Simulation summary

* CaYTl in P63/mmc: r²SCAN magnetic moment 0.00 μB/atom
* YCrP in P4/nmm: r²SCAN volume per atom 18.2 Å³ per atom
* LiIn in Fd-3m, compare: mixture: BEEF-vdW DFT formation energy E_form (BEEF-vdW) -0.218 eV atom⁻¹, BEEF-vdW ensemble spread in E_form 0.081 eV atom⁻¹, spread in the energy relative to the mixture of competing phases 11 meV per atom, ensemble fraction with E < E(competing-phase mixture) 6 %
* Ca2MnSbO6 in P21/c: PBE max. atomic moment 3.12 μ_B, magnetisation μ0M 0.00 T, ferromagnetic stabilization energy relative to the lowest competing magnetic order -19 meV per magnetic atom
* FePO4 in P1: r2SCAN+U volume per atom 18.4 Å³ per atom; vs experiment: FePO4 (P3121): volume 13.62 Å³/atom (173 K, diffraction)
* Cs2NiIrO6 in P-3m1: r²SCAN formation enthalpy -1.16 eV atom⁻¹
* BaLu2S4 in Cmcm: r²SCAN volume per atom 24.7 Å³ per atom; vs experiment: BaLu2S4 (Pnma): volume 24.44 Å³/atom (293 K, diffraction)
* TiVMo2O6 in R3: r²SCAN volume per atom 10.8 Å³ per atom
* Ta4C2PO2 in P63/mmc: r2SCAN+rVV10 formation enthalpy -1.42 eV atom⁻¹
* MoMnP in Pnma: r²SCAN volume per atom 12.8 Å³ per atom
* Co2Pd2Pt6Si in P4/mmm: r²SCAN bulk modulus K 216 GPa
* TlBiS2 in R-3m: HSE06+D3 calculated smallest direct gap 0.74 eV, ρ 7.67 g cm⁻³; vs experiment: band gap 0.4 eV
* Ti2ZnB2 in P-6m2: PBE magnetic moment 0.00 μB/atom
* Ba3MnRu2O9 in R-3m: r2SCAN+U max. atomic moment 2.57 μ_B, magnetisation μ0M 0.06 T, magnitude of the spin polarisation P at the Fermi energy 100 %, ferromagnetic stabilization energy relative to the lowest competing magnetic order -44 meV per magnetic atom
* NaGdTi2O6 in Pmn21: r²SCAN volume per atom 11.1 Å³ per atom
* Mn2O(PO4) in C2/c: r2SCAN+rVV10 magnetic moment 0.00 μB/atom